We ran r2SCAN+rVV10 on tetragonal Cu2CdSiTe4 (001) on top of tetragonal AgLaOS (001) and found that its work of separation is 0.75 J m⁻² and its interface dipole is -0.71 eV.

We ran r2SCAN meta-GGA on recoil-free γ-ray resonance absorption by iridium-193 in Sc3Ir4Si4 (space group Immm, orthorhombic) and found that its iridium quadrupole splitting Δ is -3.72 mm/s, its iridium electric field gradient (V_zz) is -23.4 ×10²¹ V/m² and its EFG asymmetry (Ir) is 0.46.

When K2ScSi4O10F (space group I4/m, tetragonal) (calculated at 300 K) is calculated with r2SCAN meta-GGA, the κ_ph ∥ a is 1.8 W/m·K and the phonon thermal conductivity along b is 1.8 W/m·K.

When Mn3RhTe8 (space group R-3m) is calculated with r2SCAN + SOC, the Mn orbital magnetic moment (spin quantization axis along c) is 0.058 Bohr magnetons and the Mn orbital moment for magnetization along the a axis is 0.056 Bohr magnetons.

We ran r2SCAN meta-GGA on recoil-free γ-ray resonance absorption by gold-197 in SrAgAu2In (space group I-4m2, tetragonal) and found that its gold quadrupole splitting Δ is -2.42 mm/s, its gold electric field gradient (V_zz) is -22.1 ×10²¹ V/m² and its EFG asymmetry (Au) is 0.43.

When amorphous Zr63N16Si15Ni6 is calculated with r2SCAN meta-GGA (remark: a learned potential made the glass; the density missed its lab check), the modulus of elasticity in tension is 109.996 GPa, the mean coordination by solid-angle shells is 11.183 and the mean bond length by solid-angle shells is 2.941 Å.

We ran r2SCAN meta-GGA on Pt2B (space group Pnnm, orthorhombic) and found that its platinum electric field gradient (V_zz) is -15.0 ×10²¹ V/m² and its EFG asymmetry (Pt) is 0.37.

We ran r2SCAN + SOC on CsFeBP2O8(OH) (space group P21/c, monoclinic) and found that its magnetocrystalline anisotropy constant is 0.033 MJ/m³ and its MAE is 0.040 meV per magnetic atom.

We ran r2SCAN+rVV10 with HSE06 band edges on Pm-3m TmTl(100) on Pnma SrSnO3(010) (remark: this method failed a lab check: a barrier's change between two metals on one substrate; 4f levels left out) and found that its E_c − E_F at the interface is -0.13 eV.

We ran r2SCAN with HSE06 band edges on a native boron interstitial in Al4B6O15 (space group R3, rhombohedral) (remark: further charges may be stable) and found that its number of unpaired electrons per defect of charge -2 is 1.

When Ni3Rh3Pt2 (space group Pmmm, orthorhombic) is calculated with r2SCAN + SOC, the magnetocrystalline anisotropy constant is 5.37 MJ/m³, the MAE is 0.59 meV per magnetic atom, the anisotropy field B_a is 20 T, the κ (magnetic hardness) is 3.91 and the theoretical maximum energy product is 88 kJ/m³.

We ran DD-RSH-CAM on tungsten on the antimony site in Mg4Sb2O9 (space group P-3c1, trigonal) (remark: further charges may be stable) and found that its transition level ε(+/0) measured down from the CBM is 1.51 eV.

When alpha-GeTe is calculated with vdW-DF2, Reuss's bound, as under hydrostatic pressure, the K_0 is 18 GPa. Experiment gives GeTe (R3m) a bulk modulus of 38.7 GPa (rhombohedral, ceramic, 300 K, derived from ultrasonic sound velocities).

When La2Au6Sn (space group P-3m1, trigonal) is calculated with r2SCAN meta-GGA, the Au quadrupolar coupling constant C_Q (absolute value) is 119 MHz and the highest zero-field quadrupole resonance frequency of the Au nuclei is 61.2 MHz.

When electrons in Mg2TeS (space group I-42d) is calculated with HSE06 + SOC, the absolute Seebeck coefficient S(T = 600 K) at doping level N = 1e+18 cm⁻³ is -414 μV K⁻¹, the absolute Seebeck coefficient S(T = 600 K) at doping level N = 1e+19 cm⁻³ is -232 μV K⁻¹ and the absolute Seebeck coefficient S(T = 600 K) at doping level N = 1e+20 cm⁻³ is -133 μV K⁻¹.

We ran r2SCAN+rVV10 on recoil-free γ-ray resonance absorption by iridium-193 in BaLaIr (space group R-3m, rhombohedral) and found that its iridium quadrupole splitting Δ is -0.75 mm/s, its iridium electric field gradient (V_zz) is -4.88 ×10²¹ V/m² and its EFG asymmetry (Ir) is 0.00.

When dilute carbon on the silicon site in tetragonal W5Si3 is calculated with r2SCAN meta-GGA, the dissolution enthalpy under solute-saturated conditions is 2.65 eV.

We ran r2SCAN meta-GGA on Zr2IrCu (space group Pmc21) and found that its iridium electric field gradient (V_zz) is 24.9 ×10²¹ V/m², its EFG asymmetry (Ir) is 0.17, its Ir quadrupolar coupling constant C_Q (absolute value) is 491 MHz and its highest zero-field quadrupole resonance frequency of the Ir nuclei is 247 MHz.

When SrF3 (space group Cmcm, orthorhombic) is calculated with r2SCAN meta-GGA, the magnetic moment per atom is 0.25 Bohr magnetons per atom.

We ran revTPSS on marcasite-type RuSb2 (space group Pnnm, orthorhombic) and found that its E_f is -0.27 eV/atom. Experimentally, RuSb2 (Pnnm) has a formation enthalpy of -50.4 kJ/mol, or -0.174 eV per atom (by direct synthesis calorimetry).

We ran r2SCAN + SOC on electrons in Ba3AlSb3 (space group Cmce) (remark: The undoped crystal's own electrons and holes change the coefficient by 10 μV/K or more up to 10¹⁸ per cm³ at 600 K and up to 10¹⁹ at 900 K, and the second set's often at heavier doping and lower temperature too. Those values hang on the gap, and on giving electrons and holes the same relaxation time. r2SCAN usually makes a gap too narrow. HSE06 gives these bands a gap of 0.80 eV) and found that its absolute Seebeck coefficient S(T = 300 K) at doping level N = 1e+21 cm⁻³ is -37 μV K⁻¹.

We ran r2SCAN+U on Cu2InIrO6 (space group C2/c, monoclinic) and found that its iridium electric field gradient (V_zz) is 15.4 ×10²¹ V/m², its EFG asymmetry (Ir) is 0.10, its Ir quadrupolar coupling constant C_Q (absolute value) is 305 MHz and its highest zero-field quadrupole resonance frequency of the Ir nuclei is 153 MHz.

We ran r2SCAN with HSE06 band edges on barium on the potassium site in K2Zr(BO3)2 (space group R-3m, rhombohedral) (at the chemical potential limit most favorable to the defect) (remark: further charges may be stable) and found that its formation energy with the Fermi level at midgap is -0.84 eV.

When Ba3InGa (space group C2/m) is calculated with r2SCAN meta-GGA, the Ga quadrupolar coupling constant C_Q (absolute value) is 4.23 MHz and the highest zero-field quadrupole resonance frequency of the Ga nuclei is 2.30 MHz.

We ran G0W0 from r2SCAN on KV2O4(IO3)3 (space group Ima2, orthorhombic) (r2SCAN-optimized structure) and found that its calculated minimum direct energy gap is 3.09 eV.

We ran r2SCAN meta-GGA on Y4CN (space group Imma) and found that its ρλ product along the least favorable axis is 46.1 ×10⁻¹⁶ Ω m².

We ran r2SCAN shifted to the HSE06 gap on Cd2PdPuO6 (space group C2/m, monoclinic) and found that its direct-transition absorption coefficient α(589 nm) is 4.3 per μm.

When ZnMn2O4 (space group I41/amd, tetragonal) is calculated with r2SCAN meta-GGA, the Curie–Weiss θ is -257 K. As measured, it has a Curie-Weiss temperature of -420 K.

We ran r2SCAN meta-GGA on Sc3Co (space group Cmcm, orthorhombic) and found that its Sc-3d N(E_F) per eV per Sc atom is 0.67 and its Co-3d N(E_F) per eV per Co atom is 0.23.

When SrAuBi (space group P63/mmc, hexagonal) is calculated with r2SCAN+rVV10, the Au quadrupolar coupling constant C_Q (absolute value) is 386 MHz and the highest zero-field quadrupole resonance frequency of the Au nuclei is 193 MHz.

We ran r2SCAN + SOC on Ba3EuI8 (space group I4/mmm) and found that its magnetocrystalline anisotropy constant is -0.0019 MJ/m³ and its MAE is -0.0065 meV per magnetic atom.

We ran r2SCAN + SOC on Sb2Se2S (space group R3m) (remark: The undoped crystal's own electrons and holes change the coefficient by 10 μV/K or more up to 10¹⁸ per cm³ at 600 K and up to 10¹⁹ at 900 K, and the second set's often at heavier doping and lower temperature too. Those values hang on the gap, and on giving electrons and holes the same relaxation time. r2SCAN usually makes a gap too narrow. HSE06 gives these bands a gap of 0.55 eV) and found that its Seebeck coefficient at zero doping and T = 600 K is -19 μV K⁻¹ and its Seebeck coefficient at zero doping and T = 900 K is 3 μV K⁻¹.